Simulation summary

With r2SCAN meta-GGA, we obtain for LuSF (No. 129) a V/N of 15 Å3/atom. As measured, LuSF (R-3m) has a volume of 18.72 Å³/atom (diffraction).
Calculations on TlPb2Nb3O10 (C2/m) with r2SCAN meta-GGA yield a V/N of 14 Å3/atom.
Calculations on RuRh2Be (P4/mmm) with r2SCAN meta-GGA yield a V/N of 12 Å3/atom.
With r2SCAN+rVV10, we obtain for Zn2Ga5Al (Pm) a V/N of 18 Å3/atom.
Calculations on Li4CaP2 (R-3m) with HSE06 hybrid DFT yield a V/N of 16 Å3/atom.
With r2SCAN meta-GGA, we obtain for Na6BiTeF (Cmcm) a V/N of 24 Å3/atom.
With r2SCAN meta-GGA, we obtain for PdCuH (No. 123) a V/N of 10 Å3/atom.
With r2SCAN meta-GGA, we obtain for K4AgGaS4 (No. 23) a V/N of 28 Å3/atom.